Simulation summary

crystal	symmetry	case	functional	remark	result	experiment
rhombohedral GeSb2Te4	R3m, no. 160	-	rev-vdW-DF2	-	calculated direct gap E_g,dir 0.239 eV	-
Ag	R-3m	(0001) surface, 7.3 Å film	PET-OMat-S (machine-learned potential)	-	surface energy 0.72 J m⁻²	Ag (Fm-3m): mean surface energy 1.14 J/m² (crystal-vapor)
tetragonal InN2Sc (110)	P4/mmm, no. 123	film 4.6 angstroms in thickness	PBEsol	-	electron affinity 3.80 eV	-
Rb2Sn2Cl5Br	Cmmm	-	PBE0	-	calculated bandgap 1.88 eV	-
tetragonal As2BaCu2 (101)	I4/mmm, no. 139	film 11.8 angstroms in thickness	PBEsol	-	N(E) within ~0.2 eV of E_F 0.451 states/eV per atom	-
orthorhombic ZnGeN2	Pna21	(100) surface, 13.8 Å film	PBE+D3(BJ)	-	ionisation energy 5.45 eV	-
LiSi2N3	Cmc21	(110) surface, 13.8 Å film	PBEsol	-	calculated bandgap 3.70 eV	bulk LiSi2N3 (Cmc21): optical gap 6.4 eV (the energy of exciton creation, at an unstated temperature, by diffuse reflectance)
WSiC2	R3m	neutral C-on-W antisite, 28-atom cell	revPBE	-	N(E) within ~0.4 eV of E_F 0.374 states/eV per atom	-
cubic Laves phase Al2Ca	-	-	PBE	-	N(E) within ~0.4 eV of E_F 0.519 states/eV per atom	-
low cristobalite (O2Si)	-	(100) surface plane, film 10.2 angstroms in thickness	PBE	-	ionisation energy 7.20 eV	O2Si (amorphous): ionisation energy 9.4 eV
hexagonal MoN	P63/mmc, no. 194	neutral Mo vacancy defect (VMo) (site 1 of 2), supercell size: 32 atoms	PBE	-	N(E) within ~0.4 eV of E_F 0.375 states/eV per atom	-
monoclinic Ge2Si2TaW	C2/m, no. 12	-	MACE-MPA-0 (machine-learned potential)	without LO-TO splitting	highest optical phonon frequency at Γ 318 1/cm	-
monoclinic Ag2S4SiZn	Pc, no. 7	-	LDA	-	calculated bandgap 1.51 eV	optical gap 3.28 eV
rhombohedral Al4CuRu	R-3m, no. 166	In substitutional on Al (InAl) (10-fold site), site fraction 1/16	PET-OMAD-S (machine-learned potential)	-	substitution energy 0.71 eV	-
monoclinic BiO2Rb (001)	C2/c, no. 15	film 10.1 angstroms in thickness	HSE06	-	ionisation energy 5.02 eV	-
rutile O2Ti (100)	P42/mnm, no. 136	film 13.8 angstroms in thickness	PBEsol+U	doubtful: it includes the strain energy of another functional's geometry	surface energy 0.96 J m⁻²	O2Ti (rutile, P42/mnm): mean surface energy 2.2 J/m² (surface enthalpy)
TiSi	Cmmm	Ge substituting for Si, 12.5% Ge	PBEsol	-	N(E) within ~0.4 eV of E_F 0.601 states/eV per atom	-
rhombohedral C2TiW (11-20)	R-3m, no. 166	film 6.0 angstroms in thickness	revPBE	-	N(E) within ~0.2 eV of E_F 0.431 states/eV per atom	-
Sb3As	R3m	-	LDA	-	formation energy per atom 0.00 eV atom⁻¹	-
molybdomenite (O3PbSe)	-	(001) surface plane, film 19.2 angstroms in thickness	PBE	-	mean nearest-neighbour (NN) spacing 1.884 Å; film thickness measured between the outermost atomic centers 17.58 Å; minimum interatomic distance 1.681 Å	-
rhombohedral Al2O3	R-3, no. 148	Si substitutional on Al (SiAl) (site 2 of 3), site fraction 1/16	PBEsol	-	total magnetic moment per cell 0.926 Bohr magnetons; max. atomic spin moment m_s 0.620 Bohr magnetons	-
hexagonal SeTi (10-10)	P63/mmc, no. 194	film 11.6 angstroms in thickness	PBEsol	-	N(E) within ~0.2 eV of E_F 0.899 states/eV per atom	-
SeSn	-	thin (110)-oriented layer, ca. 11 Å thick, outermost selenium exchanged for sulfur	PBEsol	doubtful: the k-mesh, or the interpolation on it, may be too coarse	work function 4.08 eV	-
trigonal AlSb	P3m1, no. 156	-	PBE	-	calculated largest energy gap near the Fermi level 1.037 eV; calculated energy gap between occupied and unoccupied states 1.037 eV	AlSb (F-43m): band gap 1.62 eV (300 K)
rhombohedral GaInO3	R-3, no. 148	-	HSE06@PBE	-	calculated bandgap 3.30 eV	GaInO3 (β-Ga2O3 type, C2/m): band gap 3.3 eV (approximate)
hexagonal AgCo (11-20)	P-6m2, no. 187	film 9.3 angstroms in thickness	PBEsol	-	surface energy 1.18 J m⁻²	-
3R-GaSe	-	neutral Se antisite on the Ga site (SeGa) (site 2 of 2), supercell size: 28 atoms	PBE+D3	-	total magnetic moment per cell 0.998 Bohr magnetons; max. atomic spin moment m_s 0.245 Bohr magnetons	-
beta-Mn2O7V2 (010)	C2/m, no. 12	film 4.3 angstroms in thickness	LDA	-	ionisation energy 4.73 eV	Mn2O7V2 (phase not stated): ionisation energy 5.5 eV (film, n-type, undoped, UPS)
ZrTiN2	R-3m	O substituting for N (next to 3 Ti and 3 Zr), 1 in 16	PBE	-	substitution energy -1.64 eV	-
orthorhombic Br2ClCsSc	Cmmm, no. 65	neutral Cs vacancy defect (VCs), 30-atom supercell at +2.25% (110) epitaxial strain	PBE	-	N(E) within ~0.4 eV of E_F 0.544 states/eV per atom	-
chalcopyrite MgN2Si (110)	-	film 9.8 angstroms in thickness	r2SCAN	doubtful: it includes the strain energy of another functional's geometry	surface energy 2.28 J m⁻²	-
monoclinic Cl3Li2N3NaSc3 (010)	Cm, no. 8	film 15.0 angstroms in thickness	PBEsol	-	surface energy 1.07 J m⁻²	-